Calculated properties

We ran HSE06 on monoclinic Mo2As3 [C2/m] (-2% uniaxial strain along [001]) and found that its calculated bandgap energy is 0.00 eV.

When monoclinic C20H12F2N4O4 [C2/c] (+1% biaxial strain in the (100) plane) is calculated with RS-DDH, the calculated bandgap energy is 3.68 eV.

We ran mBEEF on MnCu2TeO6 [R3] and found that its calculated bandgap energy is 0.00 eV.

When orthorhombic Hf3ZrC3N [Amm2] is calculated with BEEF-vdW, the calculated bandgap energy is 0.00 eV.

When vacancy-ordered double perovskite Rb2SeBr6 (at 2 GPa) is calculated with TASK, the calculated bandgap energy is 2.33 eV.

When rhombohedral MnFeCo4Ga2 [R3m] (+3.6% biaxial strain in the (11-20) plane) is calculated with PBEsol, the calculated bandgap energy is 0.00 eV.

When orthorhombic titanium orthosilicate [Pmmm] (-3% biaxial strain in the (001) plane, other dimensions held) is calculated with HSE06, the calculated bandgap energy is 2.91 eV.

When monoclinic GaSiGe2C3N [Pm] is calculated with PBEsol, the calculated bandgap energy is 2.05 eV.

When I2Br [C2] (-0.5% uniaxial strain along [100]) is calculated with GW (G0W0@HSE06) (remark: doubtful: the step to a band edge, which was taken from another method's bands, may not hold here), the calculated bandgap energy is 2.89 eV.

We ran PBEsol on tetragonal Co3AgAl4 [P4/mmm] (at 3 GPa) and found that its calculated bandgap energy is 0.00 eV.

When C6H6BFO2 [P21/c] (+2% biaxial strain in the (010) plane, other dimensions held) is calculated with GW (G0W0@PBE), the calculated bandgap energy is 6.45 eV.

When tetragonal Ti3Ru2Cu [I4/mmm] (I4/mmm order with 56% unlike pairs) is calculated with WC, the calculated bandgap energy is 0.00 eV.

We ran OFR2 on hexagonal Nb6CuAsP [P-6] (-1.2% biaxial strain in the (0001) plane) and found that its calculated bandgap energy is 0.00 eV.

We ran r²SCAN on rhombohedral SrB2PbO6 [R-3] (+1.5% biaxial strain in the (0001) plane) and found that its calculated bandgap energy is 2.42 eV.

We ran PBEsol on monoclinic BiSb3Te6 [C2/c] and found that its calculated bandgap energy is 0.00 eV. Experimentally, BiSb3Te6 (alloy, R-3m) has a band gap of 0.17 eV (FTIR absorption edge).

We ran HSE06+D3 on C4H8N2O4 [C2/m] (at 8 GPa) and found that its calculated bandgap energy is 4.48 eV.

We ran r2SCAN+SOC on tetragonal MgLa2Zn3 [P4/mmm] (+4.5% shear strain between [110] and [001]) and found that its calculated bandgap energy is 0.00 eV.

When trigonal VZrPtS6 [P3m1] (on the lattice of HfZrPtS6) is calculated with PBEsol+DMFT, the calculated bandgap energy is 0.00 eV.

We ran PBEsol on rhombohedral Sc4RhCo2Zn [R-3m] and found that its calculated bandgap energy is 0.00 eV.

When monoclinic Ru2Hf2C3 [C2/m] (+0.75% uniaxial strain along [001]) is calculated with PBEsol, the calculated bandgap energy is 0.00 eV.

We ran r2SCAN+D3(BJ) on monoclinic TeAsI [P2_1/m] and found that its calculated bandgap energy is 1.02 eV.

We ran HSE06 on monoclinic AcLaTl2Te3Se [C2/m] (Cm order with 42% unlike pairs) and found that its calculated bandgap energy is 1.82 eV.

We ran GW (G0W0@HSE06) on BeZnSeTe [Pmm2] (-2% biaxial strain in the (010) plane) and found that its calculated bandgap energy is 2.53 eV.

When tetragonal MoRu4Al3 [P4/mmm] is calculated with PBEsol, the calculated bandgap energy is 0.00 eV.